First-principles data

compound & symmetry & case & functional & remark & result & lab value \\
\hline
CaIn2SnN4 & I-42m & - & r²SCAN & - & V/N 16.0 Å³/atom & - \\
TiMnPt$_2$ intermetallic & I4/mmm, no. 139 & double counting: fixed, bands: r2scan, kelvin: 600 & r2SCAN+DMFT at 600 K with a fixed double counting & - & magnetic-ion share of the DMFT DOS at the gap edge where that share is smaller (0 if gapless or if a wide band sets the gap) 0.00 %; average long-lived magnetic moment of the Mn atoms from DMFT 3.34 Bohr magnetons & - \\
thorium palladium germanide Th$_3$Pd$_2$Ge$_4$ & C2/m, no. 12 & - & r²SCAN & - & bulk modulus B 118 GPa & - \\
chromium zirconium selenide CrZrSe$_4$ & P3m1, no. 156 & - & r2SCAN+rVV10 & the magnetic order is undecided & net spin moment 0.00 μB per atom & - \\
NaSCN(211) surface & Pnma, no. 62 & - & r²SCAN & - & surface energy γ 0.19 J/m2 & - \\
Al3O3N & R-3m & - & r²SCAN & - & formation energy per atom -2.77 eV per atom & - \\
DyZn & Cmcm & no spin & r²SCAN & - & V/N 23.0 Å³/atom & - \\
europium molybdenum oxide Eu$_2$Mo$_2$O$_7$ & Fd-3m, no. 227 & - & r²SCAN & - & modulus of elasticity in shear 82.1 GPa; E 212 GPa & - \\
KPtBi$_2$ intermetallic & R3m, no. 160 & (01-18) surface plane & r²SCAN & - & surface energy γ 0.41 J/m2 & - \\
orthorhombic SnS & Pnma, no. 62 & - & HSE06 & - & calculated bandgap energy 1.16 eV & band gap 1.06 eV (single crystal, XPS and inverse photoemission) \\
CsMgBr₃ (cesium magnesium bromide) & P6₃/mmc & (202̄1) face & r2SCAN+rVV10 & - & surface energy γ 0.27 J/m2 & - \\
magnesium nickel oxide MgNi$_4$O$_8$ & R-3m, no. 166 & - & r2SCAN+U & - & mass per unit volume 4.81 g/cm^3; ΔE vs. competing phases 57 meV atom⁻¹ & - \\